AlB2-type ScB2 (P6/mmm), +0.8% biaxial strain in the (0001) plane by HSE06 -> V/N 10.1 Å³ per atom; vs lab value: unstrained ScB2 (P6/mmm): volume 10.08 Å³/atom (diffraction)
As<sub>3</sub>BIn<sub>3</sub>Sb (No. 38) by PBEsol -> incompressibility 61 GPa
GaMgRhTi (No. 216) by PBEsol (remark: without LO-TO splitting) -> maximum zone-center phonon frequency (no LO-TO splitting) 341 cm⁻¹
AuGa<sub>3</sub>Ge<sub>2</sub>Mg<sub>3</sub> (No. 189) by r2SCAN -> enthalpy of formation -0.23 eV atom⁻¹
PdZn<sub>2</sub>Zr<sub>3</sub> (No. 123) by LDA -> V/N 17.3 Å³ per atom
O<sub>2</sub>PbV (No. 166) by r2SCAN+rVV10 -> DOS near E<sub>F</sub> (about ±0.2 eV) 0.503 states/eV per atom, average Fermi velocity 3.073 10⁵ m/s, spin polarization around the Fermi energy 85.29 %, maximum spin magnetic moment on a single atom 1.577 μ_B
AlGa<sub>4</sub>N<sub>3</sub>O<sub>3</sub> (No. 25) by MS0 -> enthalpy of mixing ΔH<sub>mix</sub> from the Pmm2 end members Al<sub>5</sub>N<sub>3</sub>O<sub>3</sub> and Ga<sub>5</sub>N<sub>3</sub>O<sub>3</sub> 37.69 meV per atom
Ba<sub>2</sub>CdFe (No. 160) by LDA -> maximum spin magnetic moment on a single atom 2.557 μ_B
OsPPd (No. 216) by HSE06 -> V/N 14.2 Å³ per atom
ceria (CeO<sub>2</sub>) (No. 225), +0.75% uniaxial strain parallel to [001] by PBEsol -> lowest zone-centre optic mode frequency (negative when imaginary) 276.4 cm⁻¹
AgCdInSe<sub>3</sub> (No. 8) by HISS+SOC -> theoretical direct gap E<sub>g</sub>,dir 1.077 eV
AsNbSi (No. 129) by MS1 -> enthalpy of formation -0.56 eV atom⁻¹
Br<sub>6</sub>Cu<sub>2</sub>Mo (No. 148), -2.4% isotropic strain within the (0001) plane by r2SCAN+D3(BJ) -> lowest zone-centre optic mode frequency (negative when imaginary) 42.80 cm⁻¹
Al<sub>4</sub>BiPSb<sub>2</sub> (No. 115) by r2SCAN-L -> enthalpy of formation -0.26 eV atom⁻¹
GeMgO<sub>6</sub>Sc<sub>2</sub> (No. 164), +0.8% isotropic strain within the (0001) plane by r2SCAN (remark: doubtful: the gap is so narrow that the bands may be crossed or inverted) -> theoretical E<sub>gap</sub> 0.04 eV
BiNa<sub>2</sub>SbSe<sub>4</sub> (No. 10) by HSE06 -> ⟨d<sub>NN</sub>⟩ (Na site, 6-fold coordination) 3.046 Å
Au<sub>2</sub>CuPS<sub>4</sub> (No. 82) by PBEsol -> V/N 19.0 Å³ per atom
VPdAl2 (P4/mmm) by HSE06 -> incompressibility 160 GPa
Ag<sub>7</sub>Ni (No. 225) by SCAN (remark: doubtful: it includes the strain energy of another functional's geometry) -> enthalpy of formation 0.12 eV atom⁻¹
CaGa<sub>3</sub>Mg (No. 119), in the CaZnGa<sub>3</sub> lattice by HSE12 (remark: without LO-TO splitting) -> maximum zone-center phonon frequency (no LO-TO splitting) 288 cm⁻¹
F<sub>4</sub>Ge (No. 217), pressurized to 2 GPa by HSE06+BSE -> electron–hole binding energy of the lowest direct excitonic state 3.071 eV, energy of the first bright exciton 5.792 eV, n at 589 nm including e–h interaction 1.464
Na2Ag2Br3I (P4/mmm) by LDA (remark: doubtful: the cell and its end members may not have kept one structure) -> enthalpy of mixing ΔH<sub>mix</sub> from the Pm-3m end members Na<sub>4</sub>Br<sub>3</sub>I and Ag<sub>4</sub>Br<sub>3</sub>I 23.48 meV per atom
ordered BaScAgTe<sub>2.5</sub>Se<sub>0.5</sub> (No. 38) by r2SCAN+D3(BJ)-ATM -> directional harmonic mean hole mass ⟨1/m<sub>h</sub>*⟩⁻¹ 0.334 m₀, enthalpy of mixing ΔH<sub>mix</sub> from the Cmcm end members BaScAgSe<sub>3</sub> and BaScAgTe<sub>3</sub> -0.818 meV per atom
Ti<sub>4</sub>Zn (No. 139), -1.2% isotropic strain within the (100) plane by MACE-MPA-0 (machine-learned potential) (remark: without LO-TO splitting) -> maximum zone-center phonon frequency (no LO-TO splitting) 254 cm⁻¹